Computed values

Q: What does DFT-HSE06 give for GaAl5O9 (P3c1)?
A: The theoretical direct band gap is 7.25 eV and the theoretical band gap with SOC is 7.21 eV.

Task: estimate the DFT-HSE06 result for Rb2Cd2BrCl5 (Pmc21).
Answer: theoretical direct band gap 3.36 eV and theoretical band gap with SOC 3.33 eV

Task: estimate the DFT-HSE06 result for ErCuO2 (R-3m) (remark: 4f levels left out).
Answer: theoretical direct band gap 4.05 eV and theoretical band gap with SOC 3.93 eV

Q: What does DFT-HSE06 give for NaSrPdAlS4 (I-4)?
A: The theoretical direct band gap is 2.15 eV and the density is 3.61 g/cm³.

Task: estimate the r²SCAN+rVV10 result for Y4Mg4ON2Se5BrF (P-1).
Answer: theoretical direct band gap 3.18 eV

Q: What does DFT-HSE06 give for Rh3BO6 (Pnma)?
A: The theoretical direct band gap is 2.25 eV.

Q: What does DFT-HSE06 give for germanium oxide (Pnma)?
A: The theoretical direct band gap is 4.48 eV.
In experiments on GeO2 (rutile, P42/mnm), the band gap is 4.68 eV (10 K, optical absorption).

Task: estimate the DFT-HSE06 result for V3F14 (P21/c).
Answer: theoretical direct band gap 2.81 eV

Task: estimate the r²SCAN+rVV10 result for cinnabar-type mercury(II) selenide.
Answer: theoretical direct band gap 1.08 eV
Measurements on HgSe (F-43m) find a band gap of 0.0 eV (zero-gap material).

Q: What does DFT-HSE06 give for Zn2InAl3Se8 (P-4)?
A: The theoretical direct band gap is 2.82 eV and the theoretical band gap with SOC is 2.68 eV.

Q: What does DFT-HSE06 give for CdBeSe2 (P41212)?
A: The theoretical direct band gap is 2.88 eV.

Task: estimate the HSE06+D3 result for ScGaAl2S6 (R3m).
Answer: theoretical direct band gap 2.81 eV, theoretical band gap with SOC 2.42 eV, density 3.07 g/cm³ and energy relative to competing phases 40 meV/atom

Q: What does DFT-HSE06 give for lithium bichromate (P-1)?
A: The theoretical direct band gap is 3.70 eV.

Q: What does r²SCAN+rVV10 give for CsSc5Hf2Te12 (C2/m)?
A: The theoretical direct band gap is 1.11 eV.

Task: estimate the DFT-HSE06 result for CsAsS2 (C2/m).
Answer: theoretical direct band gap 2.72 eV

Q: What does DFT-HSE06 give for CaTbScO4 (Pnma) (remark: 4f levels left out)?
A: The theoretical direct band gap is 5.01 eV and the theoretical band gap with SOC is 5.00 eV.

Q: What does DFT-HSE06 give for BeCN2 (I4122)?
A: The theoretical direct band gap is 4.30 eV.

Task: estimate the DFT-HSE06 result for Na4Pb2Si3O12 (R-3c).
Answer: theoretical direct band gap 3.29 eV

Q: What does DFT-HSE06 give for HfTi2O6 (C2/m)?
A: The theoretical direct band gap is 4.28 eV.

Q: What does DFT-HSE06 give for AgMgBeAlTe4 (Pc)?
A: The theoretical direct band gap is 2.77 eV.

Task: estimate the DFT-HSE06 result for Sr3Ga2O6 (I4/mmm).
Answer: theoretical direct band gap 3.57 eV

Task: estimate the DFT-HSE06 result for iridium(IV) oxide (I4/m).
Answer: theoretical direct band gap 0.39 eV

Q: What does DFT-HSE06 give for CuCd2InS4 (I-42m)?
A: The theoretical direct band gap is 1.47 eV and the theoretical band gap with SOC is 1.46 eV.

Q: What does DFT-HSE06 give for ReAsTeO7 (Pc)?
A: The theoretical direct band gap is 4.35 eV and the theoretical band gap with SOC is 4.13 eV.